Simulation summary

| crystal | symmetry | measured | theory | atomic volume [Å³ per atom] |
|---|---|---|---|---|
| La3MgAlSe7 | P63 | - | DFT (r2SCAN) | 26.3 |
| Ni4IrSnP | P4/mmm | - | DFT (r2SCAN) | 12.8 |
| LiPtCu | Cmmm | - | DFT-PBE | 13.2 |
| Ba3P6O6N8 | P-3 | volume = 13.03 Å³/atom (297 K, diffraction) | hybrid DFT (HSE06) | 13.2 |
| Ba2PtTe | R-3m | - | r2SCAN+rVV10 | 37.2 |
| Ti3Cd2 | I4/mmm | - | DFT (r2SCAN) | 18.5 |
| PbPoF6 | R-3 | - | r2SCAN+rVV10 | 18.1 |
| Ti2Mo3Si3 | P1 | - | r2SCAN+rVV10 | 14.3 |
| LiCdIn | P-6m2 | - | DFT (r2SCAN) | 21.9 |
| Ba2AgPI2 | P63/mmc | - | r2SCAN+rVV10 | 36.5 |
| Y2SiI | P63/mmc | - | DFT (r2SCAN) | 28.4 |
| LaPSe2S2 | Pnnm | - | r2SCAN+rVV10 | 26.2 |